Calculated properties

When ZrO2 (P42/nmc) is measured, the volume is 11.16 Å³/atom (diffraction). At the r²SCAN+rVV10 level, t-ZrO₂ shows an atomic volume of 11.2 Å3/atom. According to r2SCAN meta-GGA, ordered BaSn₀.₅Ge₀.₅O₃ (P3̄m1, #164) has a heat of formation of -2.32 eV/atom.